Computed values

Compound  Symmetry  System  Method  Result  measured
FeRbF6  R-3m  -  GW (G0W0 from r2SCAN)  calculated E_gap 5.58 eV  -
CuInSe2  P-4m2  -  r2SCAN  stiffness matrix element C44 32.04 GPa; Poisson's ratio (Voigt–Reuss–Hill average) 0.335; longitudinal wave speed c_L in a polycrystal 4.022 km/s; polycrystalline shear wave velocity 2.002 km/s; elastic Debye temperature θ_D 230.0 K  CuInSe2 (I-42d): Poisson's ratio = 0.35 (polycrystal, 295 K, from pulse-echo speeds of sound), transverse speed of sound = 1.982 km/s (polycrystal, 295 K, ultrasonic pulse-echo), Debye temperature = 222 K (calorimetric, low-temperature heat capacity); CuInSe2 (diamond-like, I-42d): longitudinal speed of sound = 3.77 km/s (literature experiment)
CsIF  I4/mmm  -  PET-MAD-S 1.6 (machine-learned potential)  formation energy per atom -2.04 eV/atom  -
TiCsO6Cl  P312  -  r2SCAN+D3(BJ)-ATM  low-frequency dielectric constant 12.3  -
GaMn  Cmcm  +3.6% shear deformation between [100] and [010]  TM  calculated E_gap 0.00 eV  -
TlLiI2  Cmcm  -  LDA  lowest optical phonon frequency at Γ (imaginary shown as negative) -32.91 cm⁻¹  -
IrN2  P21/c  +1.5% strain applied along the [100] axis  B3LYP+SOC  volume 9.5 Å^3/atom  -
NaLi3Br4  Pm-3m  -  LDA  electron effective mass 0.32 mₑ  -